r²SCAN+rVV10 predicts that PtMnSe2S2 (space group P21/m, no. 11) (2 + 2 superlattice) has a formation enthalpy of -0.59 eV per atom.
BEEF-vdW predicts that yttrium hafnium oxide (Y3HfO) (space group Pm-3m, no. 221) (remark: doubtful: it includes the strain energy of another functional's geometry) has a formation enthalpy of -1.05 eV per atom.
SCAN+rVV10 gives intermetallic TiAu2 (space group P6/mmm, no. 191) a formation enthalpy of -0.51 eV per atom.
MS0 gives hafnium zirconium indium nitride (HfZrInN) (space group P2/c, no. 13) (2 + 2 superlattice) (remark: doubtful: it includes the strain energy of another functional's geometry) a formation enthalpy of -1.09 eV per atom.
PBEsol gives Sr4SbBiO (space group I4mm, no. 107) (remark: doubtful: two programs disagree under PBEsol) a formation enthalpy of -1.58 eV per atom.
PET-OMat-S+D3(BJ) (machine-learned potential) gives SiGeS2Se2 (space group C2/m) (2 + 2 superlattice) a formation enthalpy of -0.42 eV per atom.
SevenNet-l3i5 (machine-learned potential) gives lanthanum nickel platinum germanide (La2NiPtGe4) (space group C2/m, no. 12) (2 + 2 superlattice) a formation enthalpy of -0.88 eV per atom.
PBEsol predicts that WCo4Cu (space group F-43m) has a formation enthalpy of 0.07 eV per atom.
SevenNet-l3i5 (machine-learned potential) predicts that Ga4Se3STe2 (space group Cm, no. 8) has a formation enthalpy of -0.53 eV per atom.
LDA predicts that niobium cobalt germanide (Nb2Co3Ge) (space group P63/mmc, no. 194) (remark: doubtful: it includes the strain energy of another functional's geometry) has a formation enthalpy of -0.41 eV per atom.
PBEsol gives GeHfO3 (space group R3m) a formation enthalpy of -2.59 eV per atom.
r²SCAN+D3(BJ) predicts that 1T-TaSe2 (space group P-3m1) has a formation enthalpy of -0.90 eV per atom.
PBEsol gives LiYbAg2SbP (space group P-3m1) (2 + 2 superlattice) a formation enthalpy of -0.54 eV per atom.
r²SCAN+rVV10 gives TaHfTeSSe2 (space group Pm, no. 6) (1 + 1 superlattice) a formation enthalpy of -1.13 eV per atom.
RPA@r²SCAN predicts that intermetallic NbPd2 (space group Immm, no. 71) has a formation enthalpy of -0.47 eV per atom.
PBEsol gives Li2Lu2Pd2SiGe (space group R3m) (1 + 1 superlattice) a formation enthalpy of -0.74 eV per atom.
PET-OMat-S (machine-learned potential) gives intermetallic FeRuNi2Au4 (space group P4mm, no. 99) (1 + 1 superlattice) a formation enthalpy of 0.12 eV per atom.
rVV10 predicts that hafnium iron selenide (Hf6FeSe2) (space group P-62m, no. 189) has a formation enthalpy of -0.50 eV per atom.
PBEsol gives Rh4Cu (space group I4/mmm) a formation enthalpy of 0.04 eV per atom.
Experimentally, CaSiO3 (P-1) has a formation enthalpy of -1635 kJ/mol (298 K, Kubaschewski's thermochemical tables). PBEsol predicts that cubic CaSiO3 perovskite (space group Pm-3m) has a formation enthalpy of -2.99 eV per atom.
HSE06 gives intermetallic MnCuCo4Sn2 (space group P4/mmm, no. 123) (1 + 1 superlattice) (remark: doubtful: it relaxed to a cell whose proportions differ from the given one's by over 8%) a formation enthalpy of -0.04 eV per atom.
PBEsol gives NbTaCo3Ir (space group R3m) a formation enthalpy of -0.29 eV per atom.
PET-MAD-S 1.6 (machine-learned potential) gives intermetallic La4MgAgPb2 (space group P4/nmm, no. 129) (2 + 2 superlattice) (remark: doubtful: it relaxed to a cell whose proportions differ from the given one's by over 8%) a formation enthalpy of -0.50 eV per atom.
SevenNet-0 (machine-learned potential) predicts that niobium zirconium titanium silicide (Nb2ZrTiSi4) (space group Pm, no. 6) has a formation enthalpy of -0.76 eV per atom.
PBEsol predicts that Mo2CrTiC2N2 (space group P3m1, no. 156) (1 + 1 superlattice) has a formation enthalpy of -0.50 eV per atom.
OFR2 predicts that intermetallic Pd6AlIn (space group R-3m, no. 166) (2 + 2 superlattice) has a formation enthalpy of -0.51 eV per atom.
r2SCAN predicts that intermetallic Zr2Ti2Mn3Rh (space group P4/mmm, no. 123) (4 + 4 superlattice) (remark: doubtful) has a formation enthalpy of -0.29 eV per atom.
HSE06 gives AgIn2 (space group P63/mmc) a formation enthalpy of -0.01 eV per atom.
PBEsol predicts that niobium nickel platinum germanide (Nb2NiPtGe2) (space group P21/c, no. 14) (2 + 2 superlattice) has a formation enthalpy of -0.59 eV per atom.
revTPSS gives zirconium nickel germanide (ZrNi2Ge2) (space group I4/mmm, no. 139) (remark: doubtful: it includes the strain energy of another functional's geometry) a formation enthalpy of -0.67 eV per atom.
SevenNet-0 (machine-learned potential) gives La2C2N4BrCl (space group P-1, no. 2) (2 + 2 superlattice) a formation enthalpy of -1.29 eV per atom.
r2SCAN predicts that intermetallic FeCoPt6 (space group Fm-3m, no. 225) (1 + 1 superlattice) has a formation enthalpy of -0.22 eV per atom.